Calculated properties

BaCu2SnS4 (space group Ama2) | r2SCAN+rVV10 | crystallographic density Dx: 4.61 g/cm³ | decomposition energy (negative if stable): -7 meV per atom | atomisation energy per atom: 4.26 eV/atom [measured: BaCu2SnS4 (trigonal, P31): density 4.582 g/cm³ (X-ray density from lattice parameters)]
NiPdF4 (space group I-4m2) | r2SCAN+U | calculated minimum direct band gap: 1.97 eV
silver cobalt fluoride AgCo₂F₆ (space group No. 1) | r2SCAN+U | ΔHf: -2.00 eV/atom
CsTaS5 (space group P21) | r2SCAN+rVV10 | ΔHf: -0.86 eV/atom
sodium barium niobium sulfide NaBaNbS₄ (space group No. 82) | r2SCANh | ΔHf: -1.60 eV/atom
titanium carbide TiC (space group No. 194), non-spin-polarized | DFT-r2SCAN | V/N: 10.3 Å^3/atom [measured: TiC (Fm-3m): volume 10.13 Å³/atom (diffraction)]
Li2NiFe3F12 (space group P2) | DFT-HSE06 | calculated band gap: 1.44 eV
manganese chromium titanium sulfide MnCr₂TiS₆ (space group No. 146) | DFT-r2SCAN | net spin moment: 0.10 Bohr magnetons per atom